Benchmark for RbEuPO4 (Pnma)

Volume: calculated: r2SCAN 14.67 Å³/atom | expt.: 14.75 Å³/atom (diffraction)